First-principles data

crystal & symmetry & case & method & remark & result & experiment \\
\hline
rhombohedral Ca$_{2}$CoPt$_{3}$ & R$\bar{3}$m & - & DFT (PBEsol) & not the ground state & transverse speed of sound in a polycrystal 2.313 km/s; elastic Debye temperature 296.6 K & - \\
monoclinic RuCuAl$_{4}$ & C2/m & - & PBEsol+DMFT & - & largest lasting moment of a d shell in the paramagnet 0.060 μB; largest instantaneous moment of a d shell 1.384 μB; mass enhancement of the quasiparticles 1.068 & - \\
trigonal Cs$_{6}$OSe$_{2}$ & P$\bar{3}$m1 & - & DFT (PBEsol) & - & mean electron effective mass 0.30 m_e & - \\
rhombohedral Ti$_{3}$Te$_{2}$Se & R32 & - & DFT (PBEsol) & - & shear modulus (Hill average) 72.38 GPa; Young's modulus (Hill average) 177.2 GPa; elastic constant C11 161.3 GPa; elastic constant C12 57.05 GPa; elastic constant C13 79.64 GPa; elastic constant C33 234.2 GPa & - \\
PbHgS2 & P3m1 & at 2 GPa & DFT-LDA & - & hole mass (harmonic mean over directions) 0.632 m_e & - \\
FeTi2Te4 & C2/m & - & DFT (PBEsol) & - & mean distance from the Ti site to its 7 nearest neighbours 2.796 Å & - \\
tetragonal CdTiO$_{3}$ & I4/mcm & - & GLLB-SC & - & calculated smallest direct gap 3.644 eV & CdTiO3 (Pnma): band gap 2.8 eV (powder, diffuse reflectance) \\
hexagonal HgCu$_{5}$ & P$\bar{6}$2m & - & BEEF-vdW & - & formation energy 0.1 eV/atom & - \\
orthorhombic La$_{2}$Pd$_{3}$Au$_{4}$ & Fmmm & - & DFT (r2SCAN) & - & longest distance from La to its first shell of neighbours 3.661 Å & - \\
trigonal Fe$_{2}$Al$_{3}$ & P$\bar{3}$m1 & - & hybrid DFT (HSE06) & not the ground state & density of states within about 0.2 eV of the Fermi level 0.199 states/eV per atom; spin polarisation near the Fermi level -17.04 %; largest spin moment on one atom 2.622 μB & - \\
chalcopyrite CuAlS2 & I-42d & - & DFT (PBEsol) & - & volume 18 Å³/atom & volume 18.57 Å³/atom (diffraction) \\
C10H16N2O8Pd & P1 & at 1 GPa & evGW0@PBEsol & - & calculated band gap 5.6 eV & - \\
trigonal CsHgTlCl$_{6}$ & P312 & - & HSE12s & - & mean electron effective mass 0.88 m_e & - \\
monoclinic C$_{10}$H$_{24}$N$_{2}$NiO$_{6}$ & C2 & at 1 GPa & optB86b-vdW+U & - & largest spin moment on one atom 1.797 μB & - \\
cubic double perovskite Sr$_{2}$AlNbO$_{6}$ & - & -1.5% (001) biaxial strain & AM05 & - & calculated band gap 3.0 eV & - \\
tetragonal HfTa$_{3}$W$_{4}$ & P4/mmm & - & BLYP & doubtful: it includes the strain energy of another functional's geometry & formation energy 0.0 eV/atom & - \\
rhombohedral Ga & R$\bar{3}$m & - & DFT-LDA & - & density of states within about 0.4 eV of the Fermi level 0.283 states/eV per atom & - \\
monoclinic SrCF & C2/m & -4.5% (001) biaxial strain & DFT (r2SCAN) & - & volume 17 Å³/atom & - \\
Mn3SnN & Cmcm & - & DFT (PBEsol) & - & formation energy -0.2 eV/atom & - \\
trigonal Ce$_{2}$O$_{2}$S & P$\bar{3}$m1 & +2% (0001) biaxial strain & SevenNet-l3i5 (machine-learned potential) & - & volume 19 Å³/atom & - \\
hexagonal WTe$_{2}$ & P$\bar{6}$m2 & - & r²SCAN+rVV10 & - & volume 26 Å³/atom & - \\
orthorhombic Fe$_{3}$Al$_{2}$ & Fdd2 & -1.6% (010) biaxial strain & DFT (PBEsol) & - & lattice constant a 8.420 Å; lattice constant b 12.39 Å; lattice constant c 4.531 Å; density 6.223 g/cm³; mean distance to the nearest neighbour 2.430 Å; shortest distance from Al to its first shell of neighbours 2.444 Å & - \\
orthorhombic W$_{2}$Mo$_{2}$CrC$_{5}$ & Amm2 & -3% (001) biaxial strain & DFT (PBEsol) & - & density of states within about 0.2 eV of the Fermi level 0.201 states/eV per atom; energy relative to the unstrained cell 50.36 meV/atom; mean in-plane stress, positive in tension -28.55 GPa & - \\
cubic Rh$_{7}$Li & Fm$\bar{3}$m & - & GFN1-xTB (tight binding) & - & longitudinal speed of sound in a polycrystal 5.346 km/s; transverse speed of sound in a polycrystal 2.957 km/s; elastic Debye temperature 410.8 K & - \\